First-principles data

[r²SCAN] Pt3NiSi4 (No. 6): volume per atom = 14.3 Å^3/atom
[r²SCAN] AgMg8 (No. 139): volume per atom = 21.4 Å^3/atom
[r²SCAN] Ba9Ge4O (No. 87): net magnetization = 0.00 Bohr magnetons per atom
[r2SCAN+rVV10] SnBaSb2 (No. 11): shear modulus μ = 22 GPa, Young's modulus = 56 GPa
[HSE06] VMg2N3 (No. 36): κL along the highest-κL direction (BTE, HSE06, 300 K) = 36.60 W/(m·K)
[r²SCAN] (11-1)-oriented Ba5Nb2O11 surface (No. 15): surface formation energy = 0.84 J/m²
[r²SCAN] (100)-oriented Ga2Ba4O7 surface (No. 14): surface formation energy = 0.57 J/m²
[r2SCAN+rVV10] Sr3BO3P (No. 194): shear modulus μ = 43 GPa, Young's modulus = 104 GPa
[r2SCAN+rVV10] MoTe2 (P21/m): volume per atom = 26.1 Å^3/atom [measured: MoTe2 (P63/mmc): volume 24.96 Å³/atom (diffraction)]
[r²SCAN] Pt3Co (No. 221): calculated band gap = 0.00 eV
[r2SCANh] In2TeO6 (indium tellurate) (No. 150): clamped-ion dielectric permittivity ε(∞) = 3.80, frequency of the lowest-lying optic mode at the zone centre = 104 cm^-1, highest optical phonon frequency for q → 0 including the nonanalytic term = 791 cm^-1
[r²SCAN] Pd13Fe3 (No. 38): largest site-resolved magnetic moment = 3.56 μ_B, saturation magnetisation μ_0M_s = 0.72 T, magnitude of the spin polarization at the Fermi level = 61 %, FM stabilisation energy against the most favourable competing order = 58 meV per magnetic atom